Calculated properties

formula  space group  system  method  volume [Å³ per atom]  observed
PbSiCSn  Pmn2$_{1}$  -  MACE-MPA-0 (machine-learned potential)  21.3  -
In2Ga2P3As  Pm  -  MACE-MPA-0 (machine-learned potential)  24.4  -
alpha-NaN$_{3}$  -  under an applied pressure of 1.5 GPa  PBEsol  13.3  -
zinc blende GaBi  -  under biaxial strain of -1% in the (110) plane  PET-MAD-S 1.6 (machine-learned potential)  31.7  -
Ho3Mn4Sn4  Immm  -  PBE  21.9  -
Ge2Bi2O5  P-3m1  -  LDA  14.5  -
Ge2N2O  Cmc21  -1.6% biaxial strain in the (001) plane  PBEsol  13.4  unstrained Ge2N2O (Cmc21): volume = 13.68 Å³/atom (diffraction)
NaBS$_{2}$  Pmc2$_{1}$  -  r2SCAN  21.5  NaBS2 (R-3c): volume = 20.65 Å³/atom (diffraction)
Ta$_{5}$P$_{6}$  P6$_{3}$/mcm  -  PET-OMat-S (machine-learned potential)  16.8  -
VSi  Fm-3m  -  PBE  14.6  -
fluorite-type MgF$_{2}$  Fm$\bar{3}$m  under an applied pressure of 16 GPa  PBEsol  8.9  MgF2 (P42/mnm) at ambient pressure: volume = 10.88 Å³/atom (diffraction)
MoCoB  Pnma  under biaxial strain of +1% in the (010) plane  PET-MAD-S 1.6 (machine-learned potential)  10.2  unstrained MoCoB (Pnma): volume = 10.26 Å³/atom (diffraction)
InGaZnO$_{4}$  R3m  uniaxial strain ε = +0.75% along [1$\bar{1}$00]  PBE  12.2  -
Ga$_{5}$AlAs$_{6}$  Cm  -  PBEsol  22.7  -
ScMoGa$_{2}$  Pmm2  -  PET-OMAD-S (machine-learned potential)  16.6  -
NaLaSn$_{2}$O$_{6}$  Amm2  -  PBE  13.9  -
Bi$_{3}$SbTe$_{6}$  R3m  under biaxial strain of -0.8% in the (0001) plane  PBE+D3  34.2  -
Co$_{3}$Pt  Pm$\bar{3}$m  under an applied pressure of 10 GPa  SevenNet-l3i5 (machine-learned potential)  11.6  -
FeB-type TiSi  Pnma  -  PBEsol  14.5  -
ZrSiC2  R3m  +2.25% uniaxial strain along [0001]  r2SCAN  13.5  -
hcp Cd  -  -  MACE-MPA-0 (machine-learned potential)  23.0  volume = 21.59 Å³/atom (diffraction)
RuCoNiAl$_{6}$  P3m1  -  MACE-MPA-0 (machine-learned potential)  15.7  -
SnSi$_{3}$O$_{8}$  Fmm2  -  MACE-MPA-0 (machine-learned potential)  20.2  -
HfTa4C5  Immm  -  r2SCAN  11.4  -